Computed values

## elpasolite Cs₂NaLuCl₆
HSE results
theoretical minimum direct band gap: 6.87 eV

## trigonal La₂GeI₂ (#164)
vdW-DF-cx results
theoretical minimum direct band gap: 0.29 eV

## α-GeSe (Pnma)
HSE results
theoretical minimum direct band gap: 0.37 eV
measured: smallest direct gap 1.21 eV (orthorhombic layered, 300 K, photoreflectance)

## orthorhombic Li₂BaI₄ (#62)
HSE results
theoretical minimum direct band gap: 3.92 eV